Computed values

Calculations on monoclinic AlGaScY$_2$N$_5$ in Cm with PBEsol yield a volume per atom of 11.7 Å³/atom. With PET-MAD-S 1.6 (machine-learned potential), we obtain for monoclinic hafnia (at 6 GPa) a volume per atom of 11.2 Å³/atom. In the lab, HfO2 (P21/c) at ambient pressure shows a volume of 11.53 Å³/atom (diffraction). Calculations on cubic diamond (carbon) (-0.5% biaxial strain in the (001) plane) with GFN1-xTB (tight binding) yield a volume per atom of 5.5 Å³/atom. In experiments on unstrained C (Fd-3m), the volume is 5.67 Å³/atom (303 K, diffraction). Calculations on hexagonal molybdenum monocarbide in P6$_3$/mmc with MACE-MPA-0 (machine-learned potential) yield a volume per atom of 10.3 Å³/atom. With PBE, we obtain for MoN in P63/mmc (-1.5% biaxial strain in the (0001) plane) a volume per atom of 9.9 Å³/atom. Experiment gives unstrained MoN (P63mc) a volume of 10.01 Å³/atom (diffraction). Calculations on NbWS4 in Cm (-1.5% uniaxial strain along [010]) with GFN1-xTB (tight binding) yield a volume per atom of 16.1 Å³/atom. With MACE-MPA-0 (machine-learned potential), we obtain for tetragonal Ti$_2$Na$_2$Sb$_2$O in I4/mmm (+3.6% biaxial strain in the (110) plane) a volume per atom of 21.6 Å³/atom. Measurements on unstrained Ti2Na2Sb2O (I4/mmm) find a volume of 20.40 Å³/atom (diffraction). With GFN1-xTB (tight binding), we obtain for rhombohedral SnSi$_4$CGe$_4$ in R3m (at 3 GPa) a volume per atom of 20.7 Å³/atom. Calculations on monoclinic AlB$_3$N$_4$ in C2/m (at 4 GPa) with PBE+D3(BJ) yield a volume per atom of 8.9 Å³/atom. With PBE, we obtain for Ba2RuPbO6 in P4/mmm a volume per atom of 15.3 Å³/atom. Calculations on rhombohedral Ge$_3$Si$_5$C$_5$Sn$_3$ in R3m (+4.5% biaxial strain in the (0001) plane) with PBE yield a volume per atom of 18.0 Å³/atom. Calculations on 3C-silicon carbide in F$\bar{4}$3m (+2% uniaxial strain along [001]) with PBE yield a volume per atom of 10.7 Å³/atom. Experiment gives unstrained SiC (F-43m) a volume of 10.35 Å³/atom (diffraction). Calculations on trigonal Ga$_2$InAs$_3$ in P3m1 with PET-OMAD-S (machine-learned potential) yield a volume per atom of 24.6 Å³/atom. Calculations on tetragonal GaInAsSb in I$\bar{4}$m2 with PET-OMat-S (machine-learned potential) yield a volume per atom of 29.9 Å³/atom. Calculations on cubic Ag$_3$CuCl$_4$ in P$\bar{4}$3m with PBEsol+U yield a volume per atom of 23.8 Å³/atom. With PET-OMat-S (machine-learned potential), we obtain for monoclinic ordered Sc$_{0.75}$Al$_{0.25}$N in C2/m (at 6 GPa) a volume per atom of 10.5 Å³/atom.